First-principles data

PET-OMat-S (machine-learned potential) run on monoclinic Al₂B₃N₅ [Cm], (001)-plane biaxial strain: -1.5% finished: mean atomic volume = 9 Å3/atom
SevenNet-0 (machine-learned potential) run on orthorhombic Fe₂MnPt₃Ni₂ [Cmmm] finished: mean atomic volume = 13 Å3/atom
MS2 run on fluorite-type tin(IV) oxide [Fm3̄m] finished: mean atomic volume = 11 Å3/atom [observed: SnO2 (P42/mnm): volume = 11.91 Å³/atom (diffraction)]
r2SCAN+rVV10 run on Ni2CuSn [F-43m] finished: mean atomic volume = 13 Å3/atom [observed: Ni2CuSn (Fm-3m): volume = 13.05 Å³/atom (diffraction)]
MACE-MPA-0 (machine-learned potential) run on TaWC2 [C2/m] finished: mean atomic volume = 11 Å3/atom
PBE run on Ga5AlN3Sb3 [Pm], +1% biaxial strain in the (010) plane finished: mean atomic volume = 23 Å3/atom
SevenNet-l3i5 (machine-learned potential) run on monoclinic Nb₆CP₅ [P2/m] finished: mean atomic volume = 16 Å3/atom
PET-OMat-S+D3(BJ) (machine-learned potential) run on monoclinic ordered W₀.₅Mo₀.₅SSe [Pm], (001)-plane biaxial strain: -0.5% finished: mean atomic volume = 19 Å3/atom
vdW-DF2 run on trigonal CoNiCu [P3m1] finished: mean atomic volume = 12 Å3/atom
PBEsol run on trigonal Ta₃Mo₂CrN₆ [P3m1] finished: mean atomic volume = 10 Å3/atom
SevenNet-l3i5 (machine-learned potential) run on cubic CoAgAl [F4̄3m] (remark: not the ground state) finished: mean atomic volume = 17 Å3/atom
PBEsol run on orthorhombic TaW₂MoC₄ [Amm2] finished: mean atomic volume = 11 Å3/atom
PBE run on orthorhombic In₂BN₃ [Cmc2₁] finished: mean atomic volume = 12 Å3/atom
LDA run on tetragonal CaCu₂O₂ [I4₁/amd], +0.8% uniaxial strain parallel to [110] finished: mean atomic volume = 12 Å3/atom
PBE run on orthorhombic ordered Mg₀.₅Zn₀.₅O [Pmmn], +1.2% uniaxial strain parallel to [001] finished: mean atomic volume = 10 Å3/atom
PBE+D3(BJ) run on BiSbTe3 [P21/m], -1% biaxial strain in the (001) plane finished: mean atomic volume = 33 Å3/atom
PET-OMat-S (machine-learned potential) run on monoclinic Pt₃NiGeSi₃ [Pm], at a pressure of 16 GPa finished: mean atomic volume = 14 Å3/atom
PBEsol run on B2 BeCo finished: mean atomic volume = 8 Å3/atom [observed: volume = 8.85 Å³/atom (diffraction)]
PBEsol run on CrNbN2 [R-3m], at 20 GPa finished: mean atomic volume = 9 Å3/atom
SevenNet-l3i5 (machine-learned potential) run on trigonal Sr₂GeVO₆ [P3̄m1] finished: mean atomic volume = 13 Å3/atom
LDA run on tetragonal Cd₄SnS₃Te₂ [I4mm] finished: mean atomic volume = 23 Å3/atom
GFN1-xTB (tight binding) run on beta-elemental tin [I4₁/amd], (001)-plane biaxial strain: +1% finished: mean atomic volume = 23 Å3/atom [observed: unstrained Sn (I41/amd): volume = 27.06 Å³/atom (298 K, diffraction)]
PBEsol run on trigonal ordered Mg₀.₂₅Cd₀.₅Zn₀.₂₅O [P3m1] finished: mean atomic volume = 14 Å3/atom
PET-OMat-S (machine-learned potential) run on tetragonal La₂ScCoO₆ [P4/mmm], at a pressure of 3 GPa finished: mean atomic volume = 12 Å3/atom